Calculations on hexagonal H$_{3}$O$_{3}$Y with SevenNet-l3i5+D3(BJ) (machine-learned potential) yield a cell volume per atom of 9 Å^3/atom. Experiment gives it a volume of 8.59 Å³/atom (diffraction).
Calculations on beta-Ge$_{3}$N$_{4}$ (P6$_{3}$/m, no. 176) with PET-OMat-S+D3(BJ) (machine-learned potential) yield a cell volume per atom of 12 Å^3/atom.
Calculations on trigonal Se$_{2}$Si (P3$_{1}$21, no. 152) with MACE-MPA-0 (machine-learned potential) yield a cell volume per atom of 26 Å^3/atom. In the lab, Se2Si (Ibam) shows a volume of 28.28 Å³/atom (diffraction).
Calculations on monoclinic As$_{2}$S$_{8}$TiZn (C2, no. 5) with MACE-MPA-0+D3(BJ) (machine-learned potential) yield a cell volume per atom of 22 Å^3/atom.
Calculations on monoclinic ordered Hf$_{0.5}$Zr$_{0.5}$SnS$_{2}$Se$_{2}$ (C2/m, no. 12) with PBE+D3(BJ) yield a cell volume per atom of 24 Å^3/atom.
With SevenNet-0 (machine-learned potential), we obtain for tetragonal ordered Hf$_{0.75}$Zr$_{0.25}$O$_{2}$ (I$\bar{4}$2m, no. 121) a cell volume per atom of 11 Å^3/atom.
Calculations on LuRuB4 (Pbam) with r2SCAN yield a cell volume per atom of 10 Å^3/atom.
With Stillinger-Weber (force field), we obtain for Zn2SeTe (P3m1) a cell volume per atom of 26 Å^3/atom.
Calculations on orthorhombic ordered Cd$_{0.5}$Zn$_{0.5}$Te (Pmn2$_{1}$, no. 31) with r2SCAN yield a cell volume per atom of 32 Å^3/atom.
With PBEsol, we obtain for trigonal ordered In$_{0.5}$Ga$_{0.5}$Sb (P3m1, no. 156) a cell volume per atom of 32 Å^3/atom.
Calculations on orthorhombic Ag$_{2}$Cu$_{2}$In$_{3}$Sn (Pmm2, no. 25) with PBE yield a cell volume per atom of 20 Å^3/atom.
With r2SCAN, we obtain for triclinic In$_{3}$O$_{12}$Y$_{5}$ (P1, no. 1) a cell volume per atom of 13 Å^3/atom.